Simulation summary

vdW-DF3-opt2 predicts that CoLaGe3 [No. 107] has a lattice constant a of 4.341 Å and a lattice constant c of 9.842 Å. As measured, CoLaGe3 (I4mm) has a = 4.351, c = 9.872 Å (tetragonal BaNiSn3 type, 300 K, powder X-ray diffraction).
revPBE predicts that Pb2NbO8Se2Cl [No. 4] (remark: it relaxed far from the starting structure) has a lattice constant a of 9.337 Å, a lattice constant b of 5.575 Å, a lattice constant c of 11.199 Å and a cell angle β of 113.72 degrees.
OFR2 predicts that NiMn [No. 123] has a lattice constant a of 2.534 Å and a lattice constant c of 3.527 Å. As measured, it has a = 2.61, c = 3.49 Å (diffraction).
PBE predicts that CuBa2TeO6 [No. 12] (remark: it relaxed far from the starting structure) has a lattice constant a of 10.758 Å, a lattice constant b of 5.716 Å, a lattice constant c of 10.238 Å and a cell angle β of 105.66 degrees.
PBEsol gives Hf2InC MAX phase [P63/mmc] a lattice constant a of 3.289 Å and a lattice constant c of 14.700 Å. When it is measured, a = 3.31 Å (powder, X-ray diffraction).
PBEsol predicts that TiMn2 [P63/mmc] has a lattice constant a of 4.673 Å and a lattice constant c of 7.726 Å. As measured, it has a = 4.81, c = 7.88 Å (MgZn2 type (C14)).
r2SCAN-L gives AsSeI [No. 14] a lattice constant a of 9.232 Å, a lattice constant b of 4.245 Å, a lattice constant c of 13.446 Å and a cell angle β of 131.74 degrees.
revTPSS gives defect stannite In2HgTe4 a lattice constant a of 6.235 Å and a lattice constant c of 12.727 Å. As measured, In2HgTe4 (I-42m) has a = 6.186, c = 12.37 Å (defect stannite).
revTPSS predicts that chalcopyrite silver aluminum disulfide [No. 122] has a lattice constant a of 5.739 Å and a lattice constant c of 10.321 Å. In the lab, it shows a = 5.7 Å (chalcopyrite, 300 K).
vdW-DF2 gives wurtzite MgTe [P63mc] a lattice constant a of 4.660 Å and a lattice constant c of 7.640 Å. In experiments on MgTe (P63mc), a = 4.54, c = 7.39 Å (wurtzite, 298 K).
r2SCAN predicts that magnesium metaniobate [No. 60] has a lattice constant a of 14.218 Å, a lattice constant b of 5.716 Å and a lattice constant c of 5.028 Å. Measurements on it find a = 14.188, b = 5.7, c = 5.033 Å (diffraction, on the paper's own axes).
r2SCAN0 predicts that In2EuAs2 [No. 194] has a lattice constant a of 4.218 Å and a lattice constant c of 17.998 Å. As measured, it has a = 4.205, c = 17.887 Å (hexagonal).
revPBE gives 2H-molybdenum(IV) selenide (remark: it relaxed far from the starting structure) a lattice constant a of 3.342 Å and a lattice constant c of 19.193 Å. Experiment gives it a = 3.291, c = 12.937 Å (powder XRD).
r2SCAN+D3 predicts that C40 tantalum disilicide [No. 181] has a lattice constant a of 4.752 Å and a lattice constant c of 6.530 Å. When TaSi2 (P6422) is measured, a = 4.773, c = 6.552 Å (CrSi2 type).
SCAN predicts that alpha-pentatantalum trisilicide [No. 140] has a lattice constant a of 6.501 Å and a lattice constant c of 11.782 Å. Experimentally, it has a = 9.862, c = 5.05 Å (W5Si3 type (D8m)).
r2SCAN+rVV10 predicts that tetragonal Pb2CsBr5 has a lattice constant a of 8.452 Å and a lattice constant c of 14.983 Å. Experimentally, it has a = 8.476, c = 15.197 Å (powder XRD).
B3LYP predicts that B2 RhGa [Pm-3m] has a lattice constant a of 3.048 Å. Experiment gives RhGa (Pm-3m) a = 3.01 Å (CsCl type).
r2SCAN+D3 predicts that perovskite sodium magnesium trifluoride [No. 62] has a lattice constant a of 5.462 Å, a lattice constant b of 7.584 Å and a lattice constant c of 5.289 Å. As measured, it has a = 5.486, b = 7.66, c = 5.354 Å (250 K, diffraction, on the paper's own axes).
LDA gives CsSnI3 [Pnma] (remark: it relaxed far from the starting structure) a lattice constant a of 8.756 Å, a lattice constant b of 12.075 Å and a lattice constant c of 8.019 Å. When it is measured, a = 10.35, b = 4.763, c = 17.684 Å (300 K, X-ray diffraction, on the paper's own axes).
vdW-DF3-opt2 predicts that C15 Pt2Pr has a lattice constant a of 7.776 Å. Measurements on it find a = 7.709 Å (diffraction).
LAK gives Tl3VS4 [I-43m] a lattice constant a of 7.791 Å. Experiment gives it a = 7.51 Å.
HSE06 gives LuAg2 [I4/mmm] a lattice constant a of 3.656 Å and a lattice constant c of 9.253 Å. When it is measured, a = 3.628, c = 9.113 Å (MoSi2 type).
r2SCAN predicts that monoclinic zinc tungsten oxide has a lattice constant a of 4.677 Å, a lattice constant b of 5.726 Å and a cell angle β of 90.53 degrees. When it is measured, a = 4.698, b = 5.722, c = 4.928 Å (powder XRD, on the paper's own axes).
rev-vdW-DF2 predicts that rock salt thorium nitride has a lattice constant a of 5.157 Å. Experiment gives ThN (Fm-3m) a = 5.159 Å (fcc).